DFT results

Tl$_3$LaS$_3$(102) slab (#11) by r²SCAN+rVV10 => surface energy 0.23 J/m2
SrPt$_2$Si (#166) by anisotropic Eliashberg theory in r²SCAN => anisotropic Migdal–Eliashberg critical temperature T$_c$ calculated with r²SCAN 1.6 K
LaN2 (C2/c) by DFT-r2SCAN => V/N 14.6 Å^3/atom
Lu2Si2O7 (P41212) by DFT-r2SCAN => net magnetic moment μ 0.00 μB/atom
YPtSb (#216) by DFT-HSE06 => calculated E$_{gap}$ 0.79 eV; vs observed: band gap = 0.16 eV (high-temperature resistivity)
CaV$_2$O$_6$ (#13) by r²SCAN+U => formation enthalpy -2.65 eV atom⁻¹; vs observed: CaV2O6 (C2/m): formation enthalpy = -2329 kJ/mol (298 K, Kubaschewski's thermochemical tables)
Cd$_2$AsP (#14) by r²SCAN+rVV10 => net magnetic moment μ 0.00 μB/atom
LiZnSCl (R3m), temperature: 300 by Boltzmann equation in PET-MAD, on a structure that the potential relaxed and DFT didn't => fractional contribution of the wave-like channel to κ$_{ph}$ at T = 300 K from the BTE using a machine-learning potential (MLP) 0.98 %, fractional four-phonon scattering rate Γ$_4$/Γ$_{tot}$ of heat-carrying phonons at 300 K from the Boltzmann transport equation (BTE) using an ML interatomic potential 14.5 %, MLIP-BTE mean free path Λ$_{50}$ at 50% thermal conductivity accumulation at 300 K 70.7 nm, MLIP lattice thermal conductivity in the a direction at 300 K from the phonon BTE 14.21 W/m·K, b-axis lattice thermal conductivity at 300 K (machine-learned interatomic potential, phonon BTE) 14.21 W/m·K, lattice thermal conductivity along the c axis at 300 K (BTE, MLIP) 7.29 W/m·K
K$_2$SiS$_4$ (#5) by DFT-r2SCAN => mass per unit volume 2.00 g/cc, E$_{compound}$ − E$_{competing}$ phases 23 meV/atom, E$_{coh}$ 3.69 eV atom⁻¹
MgZr$_7$O$_{15}$ (#2) by DFT-r2SCAN => formation enthalpy -3.61 eV atom⁻¹
TiMo$_2$ZnC$_2$ (#194) by DFT-r2SCAN => mass per unit volume 7.58 g/cc, E$_{compound}$ − E$_{competing}$ phases 26 meV/atom, E$_{coh}$ 5.86 eV atom⁻¹, total DOS at the Fermi energy 0.30 per eV per atom
RuSi$_2$ (#123) by DFT-r2SCAN => V/N 14.3 Å^3/atom
Ga7AlSb4As4 (Pm) by G₀W₀@r²SCAN, with spin-orbit coupling where it matters, averaged at 300 K, over all directions => avg. m$_h$* at the G0W0 level 0.20 m_e
NH$_4$Ga$_3$F$_9$ (#186) by DFT-r2SCAN => minimum optical phonon frequency at q = 0 -127 1/cm, maximum zone-center phonon frequency without the nonanalytic correction 3533 1/cm
Sn$_3$W$_2$O$_9$(101) slab (#14) by DFT-r2SCAN => surface energy 0.30 J/m2
Cu$_7$Zn$_2$Al (#38) by DFT-r2SCAN => V/N 12.0 Å^3/atom
WMo$_2$Se$_2$S$_4$ (#160) by HSE06+D3 => calculated smallest valence-to-conduction band separation at the same k-point 1.21 eV, calculated SOC-corrected band gap 0.94 eV, mass per unit volume 7.02 g/cc, E$_{compound}$ − E$_{competing}$ phases 35 meV/atom
Os4AlSi3 (P4/mmm), (110) surface by DFT-PBEsol => work function Φ 5.13 eV
HgCd$_2$Te$_3$ (#36) by r²SCAN+rVV10 => G 13 GPa, elastic modulus 35 GPa
SrMn$_2$O$_3$ (#36) by r²SCAN+U => largest atomic magnetic moment 3.96 μB, spontaneous magnetization 0.00 T, energy advantage of parallel spin alignment over the best alternative arrangement -90 meV per magnetic atom
MnCo$_2$Al$_3$ (#123) by DFT-r2SCAN => mass per unit volume 5.83 g/cc, E$_{coh}$ 4.36 eV atom⁻¹, total DOS at the Fermi energy 0.298 per eV per atom
BeAlAsPo (R3m), temperature: 300, mass of: Al, mass: 9.0 by Boltzmann equation in r²SCAN+rVV10, with Al's mass set to 9 => orientation-averaged phonon thermal conductivity at 300 K from the Boltzmann transport equation using r²SCAN and a modified mass for one element 51.26 W/m·K, largest eigenvalue of κ$_{lat}$ (r2SCAN, phonon BTE, T = 300 K, one element's mass altered) 59.48 W/m·K, r2SCAN BTE phonon thermal conductivity κ$_{ph}$ in the direction of poorest heat conduction at 300 K, with one element assigned a different mass 34.84 W/m·K, κ$_{lat}$ anisotropy ratio (max/min) at 300 K from the r2SCAN phonon BTE with mass substitution on a single element 1.71, isotopically pure average lattice thermal conductivity at 300 K (r2SCAN, BTE, one element's mass changed) 51.26 W/m·K, mean relative phonon linewidth at 300 K (BTE, r2SCAN, one element's mass changed) 0.30 %
Tl$_2$NbI$_5$ (#123) by r²SCAN+rVV10 => largest atomic magnetic moment 1.35 μB, spontaneous magnetization 0.00 T, energy advantage of parallel spin alignment over the best alternative arrangement -60 meV per magnetic atom
LiMgSb (#129), temperature: 900, bands: hse06, carriers: holes, doping: 19 by perturbation theory (r²SCAN) => optical dielectric constant (AMSET input) 8.7
LiMoOCl$_2$F$_3$(11$\bar{1}$) slab (#12) by r²SCAN+rVV10 => surface energy 0.12 J/m2
SrZnO$_2$ (#62) by the Bethe-Salpeter equation (on r²SCAN's bands) => BSE binding energy of the lowest singlet exciton 0.334 eV, oscillator strength of the first bright exciton along its strongest polarization direction 1.3 per nm³, total oscillator strength of the lowest bright exciton 0.44 per nm³, splitting between the lowest singlet and the first non-dark singlet 14 meV, splitting between the lowest singlet and the lowest bright exciton 14 meV
MgZnTe$_2$(210) slab (#115) by r²SCAN+rVV10 => surface energy 0.56 J/m2
HgIn$_4$Te$_3$ (#13) by r²SCAN+rVV10 => net magnetic moment μ 0.00 μB/atom
Sb$_2$S$_5$ (#18) by r²SCAN+rVV10 => net magnetic moment μ 0.00 μB/atom
AgZn$_3$(102) slab (#115) by DFT-r2SCAN => surface energy 0.96 J/m2
pyrolusite (MnO$_2$) by DFT-r2SCAN => formation enthalpy -2.01 eV atom⁻¹; vs observed: formation enthalpy = -520 kJ/mol, or -1.796 eV/atom (β, 298.15 K)
W$_3$O$_8$ (#55) by DFT-r2SCAN => V/N 12.5 Å^3/atom